Computed values

Within r2SCAN meta-GGA, In$_2$CaTe$_4$ in I422 ((001)-plane biaxial strain: -3%) is found to have a calculated electronic band gap of 0.98 eV. Within BEEF-vdW, Mo$_4$W$_3$ in Fmm2 (remark: doubtful: it includes the strain energy of another functional's geometry) is found to have a ΔH$_f$ of 0.01 eV/atom. rubidium calcium chloride in #127 (using the RbSrCl₃ cell parameters) was studied in vdW-DF-cx, where its calculated electronic band gap equals 4.96 eV. Within SCAN, a two-dimensional crystal of tin disulfide (in-plane ε$_{xx}$ = ε$_{yy}$ = +2%) is found to have a calculated electronic band gap of 1.97 eV. Within PBEsol+D3(BJ), C$_{14}$H$_{18}$Ag$_2$Cl$_4$N$_2$ in C2/m (remark: doubtful) is found to have an electron effective mass of 1.65 m_0. Hf3VNi4 in P4/mmm was studied in PBEsol+SOC, where its net magnetic moment μ equals 0.21 μB/atom. Within DFT (PBEsol), Ag$_3$CuSi$_2$Se$_6$ in P1 (pressurized to 2 GPa) is found to have an a-axis length of 6.813 Å, a b lattice parameter of 7.003 Å, a unit-cell parameter c of 6.938 Å, a density ρ of 5.823 g/cm3, a mean distance to the closest neighbouring atom of 2.345 Å and a shortest Si–neighbor distance in the first coordination shell of 2.228 Å. Within r2SCAN meta-GGA, ULa$_6$O$_{12}$ in R-3 ((0001) biaxial strain, ε$_∥$ = +1.5%, ε$_⊥$ = 0) (remark: doubtful: two programs disagree under PBEsol) is found to have a m$_h$* (harmonic average over directions) of 3.460 m_0. cobalt phosphoselenide in P2$_1$/c ((100)-plane biaxial strain: -1.2%) was studied in HSE06 hybrid DFT, where its maximum first-shell bond length around cobalt equals 2.411 Å and its strain component in the direction normal to (100) equals 0.413 %. Within r2SCAN meta-GGA, CdBa$_2$Se$_2$F$_2$ in P-4m2 is found to have a calculated electronic band gap of 2.39 eV. Hf$_2$WS$_4$Se$_2$ in P3m1 was studied in HSE06+D3(BJ), where its calculated electronic band gap equals 0.00 eV. Within ADP (force field), Cr in Fm-3m is found to have an atomic volume of 13.4 Å^3/atom. When it is measured, the volume is 12.46 Å³/atom (diffraction). NiPt$_2$Zr$_3$Ge$_3$ in P3m1 ((11-20)-plane biaxial strain: -1%) was studied in HSE06 hybrid DFT, where its a-axis length equals 4.261 Å, its unit-cell parameter c equals 10.38 Å, its density ρ equals 9.481 g/cm3, its mean distance to the closest neighbouring atom equals 2.562 Å, its shortest Pt–neighbor distance in the first coordination shell equals 2.611 Å and its maximum first-shell bond length around platinum equals 2.660 Å. PbZr$_3$C in Cmcm ((010)-plane biaxial strain: -0.8%) was studied in r2SCAN meta-GGA, where its maximum first-shell bond length around carbon equals 2.331 Å and its strain component in the direction normal to (010) equals 1.367 %. SnPb$_3$Se$_4$ in I4/mmm was studied in DFT-LDA, where its ΔH$_f$ equals -0.50 eV/atom. Within DFT-LDA, Hf$_2$LiCl$_6$ in P-31m is found to have a ΔH$_f$ of -1.79 eV/atom. Within DFT (PBEsol), Sn$_2$InNi$_2$ in P3m1 is found to have a density of states N(E) averaged over approximately E$_F$ ± 0.2 eV of 0.523 states/eV per atom. Within r2SCAN meta-GGA, Zn$_5$Te$_2$SSe$_2$ in P1 (P1 chemical order, 39% hetero-pairs) is found to have a density ρ of 5.294 g/cm3, a mean distance to the closest neighbouring atom of 2.438 Å, an a-axis length of 7.081 Å, a b lattice parameter of 7.090 Å and a unit-cell parameter c of 10.82 Å. Sn$_2$MoS$_4$Se$_2$ in C2/m was studied in rev-vdW-DF2, where its atomic volume equals 22.5 Å^3/atom. MnIrCoSn in F-43m was studied in PBEsol+SOC, where its density of states N(E) averaged over approximately E$_F$ ± 0.2 eV equals 0.299 states/eV per atom, its highest spin moment of any atom equals 3.432 μB and its maximum absolute local orbital moment equals 0.053 μB. Within DFT (PBEsol), ZrGe$_3$O$_8$ in C2/m is found to have an electron effective mass of 0.31 m_0. Nb$_2$CaLi$_2$O$_7$ in I4/mmm was studied in TASK, where its m$_h$* (harmonic average over directions) equals 1.773 m_0. Within DFT (PBEsol), AuSi$_4$Sb$_2$ in C2/m ((001)-plane biaxial strain: -2%) is found to have a calculated electronic band gap of 0.00 eV. WNbCN in P3m1 (pressurized to 3 GPa) was studied in DFT (PBEsol), where its atomic volume equals 10.5 Å^3/atom.